Calculated properties

Compound	Symmetry	Theory	Remark	Result	experiment
AlSrSi5O2N7	P1, #1	r2SCAN	-	ε∞ 3.61; ionic contribution to the dielectric constant 8.43; n 1.90; Δn 0.042; R (below Eg) 0.096; electronic polarizability 21.7 Å³ per formula unit	-
SrLa2O4	Pnma	r2SCAN	-	ε∞ 4.17; ionic contribution to the dielectric constant 24.7; n 2.04; Δn 0.040; R (below Eg) 0.117; electronic polarizability 14.3 Å³ per formula unit	-
PtRb2C2	P-3m1, #164	r2SCAN	-	ε∞ 6.49; ionic contribution to the dielectric constant 4.99; n 2.55; Δn 1.774; R (below Eg) 0.190; electronic polarizability 20.3 Å³ per formula unit	-
BeCd3Se4	P-43m, #215	HSE06	-	ε∞ 6.03; n 2.46; Δn 0.000; R (below Eg) 0.177; electronic polarizability 30.0 Å³ per formula unit	-
Ag2HfS3	Cmce	HSE06	-	ε∞ 7.97; n 2.82; Δn 0.164; R (below Eg) 0.227; electronic polarizability 20.4 Å³ per formula unit	-
delafossite AlCuO2	R-3m, #166	r2SCAN	-	ε∞ 5.25; ionic contribution to the dielectric constant 3.80; n 2.29; Δn 0.358; R (below Eg) 0.154; electronic polarizability 5.54 Å³ per formula unit	electronic permittivity = 3.6 (single crystal, along c, refractive index from interference fringes)
WHfScO6	P4_2nm, #102	HSE06	-	ε∞ 4.64; n 2.16; Δn 0.076; R (below Eg) 0.134; electronic polarizability 14.1 Å³ per formula unit	-
AgBaSeF	P4/nmm, #129	r2SCAN	-	ε∞ 5.08; ionic contribution to the dielectric constant 9.01; n 2.25; Δn 0.271; R (below Eg) 0.149; electronic polarizability 12.4 Å³ per formula unit	-
MnSrBaTe3	Cmcm, #63	HSE06	-	ε∞ 5.86; n 2.42; Δn 0.076; R (below Eg) 0.172; electronic polarizability 31.5 Å³ per formula unit	-
ZnMnTeO6	P-31c	r2SCAN+U and HSE06	-	ε∞ 4.73; ionic contribution to the dielectric constant 9.11; n 2.18; Δn 0.355; R (below Eg) 0.137; electronic polarizability 12.8 Å³ per formula unit	-
IrBa2F8	C2/m, #12	r2SCAN and HSE06	has imaginary modes	ε∞ 2.27; n 1.51; Δn 0.060; R (below Eg) 0.041; electronic polarizability 14.2 Å³ per formula unit; largest ωLO among the polar modes 649 cm-1	-
LuSeO3Cl	Pnma, #62	r2SCAN	-	ε∞ 3.27; ionic contribution to the dielectric constant 5.12; n 1.81; Δn 0.098; R (below Eg) 0.083; electronic polarizability 11.0 Å³ per formula unit	-
Mn2As2O7	C2/m, #12	r2SCAN+U and HSE06	has imaginary modes	ε∞ 3.25; n 1.80; Δn 0.029; R (below Eg) 0.082; electronic polarizability 14.3 Å³ per formula unit; largest ωLO among the polar modes 1026 cm-1	-
Mo2SeS3	P3m1, #156	r2SCAN and r2SCAN+rVV10	-	ε∞ 12.1; ionic contribution to the dielectric constant 0.17; n 3.48; Δn 1.428; R (below Eg) 0.306; electronic polarizability 21.1 Å³ per formula unit	-
BaAgPdF6	P1	HSE06	-	ε∞ 3.04; n 1.74; Δn 0.083; R (below Eg) 0.073; electronic polarizability 12.4 Å³ per formula unit	-
W2CuLi2O8	P-1, #2	r2SCAN and HSE06	-	ε∞ 4.16; ionic contribution to the dielectric constant 9.49; n 2.04; Δn 0.183; R (below Eg) 0.117; electronic polarizability 17.0 Å³ per formula unit	-
BaLaInS4	P21/m	r2SCAN and r2SCAN+rVV10	has imaginary modes	ε∞ 5.31; n 2.31; Δn 0.097; R (below Eg) 0.156; electronic polarizability 27.0 Å³ per formula unit; largest ωLO among the polar modes 381 cm-1	-
Zn3CdO4	Pmn2_1, #31	HSE06	-	ε∞ 3.98; n 1.99; Δn 0.017; R (below Eg) 0.110; electronic polarizability 12.2 Å³ per formula unit	-
Ba2GeTe2Se2	P2_1/m, #11	r2SCAN and r2SCAN+rVV10	-	ε∞ 6.33; ionic contribution to the dielectric constant 6.08; n 2.52; Δn 0.125; R (below Eg) 0.186; electronic polarizability 36.1 Å³ per formula unit	-
CdCu2SiTe2S2	C2, #5	r2SCAN	-	ε∞ 8.74; ionic contribution to the dielectric constant 2.62; n 2.96; Δn 0.125; R (below Eg) 0.245; electronic polarizability 32.0 Å³ per formula unit	-
CoSbAsO6	P-31c	r2SCAN+U and HSE06	-	ε∞ 3.85; ionic contribution to the dielectric constant 6.74; n 1.96; Δn 0.156; R (below Eg) 0.105; electronic polarizability 11.3 Å³ per formula unit	-
Sr3Ta6Si4O26	P-62m	HSE06	-	ε∞ 3.56; n 1.89; Δn 0.138; R (below Eg) 0.094; electronic polarizability 58.0 Å³ per formula unit	-
stibnite Sb2S3	Pnma	r2SCAN and r2SCAN+rVV10	-	ε∞ 11.2; ionic contribution to the dielectric constant 56.7; n 3.34; Δn 0.909; R (below Eg) 0.291; electronic polarizability 22.8 Å³ per formula unit	electronic permittivity = 9.5 (along c, 320 K, infrared reflectance), refractive index = 4.49 (stibnite, single crystal, at 589 nm, smaller of two measured principal indices), size of the birefringence = 0.37 (stibnite, single crystal, at 431 nm, difference of two measured principal indices)
Ag2BaSiSe3S	P1, #1	r2SCAN and r2SCAN+rVV10	-	ε∞ 6.39; ionic contribution to the dielectric constant 5.18; n 2.53; Δn 0.205; R (below Eg) 0.188; electronic polarizability 30.6 Å³ per formula unit	-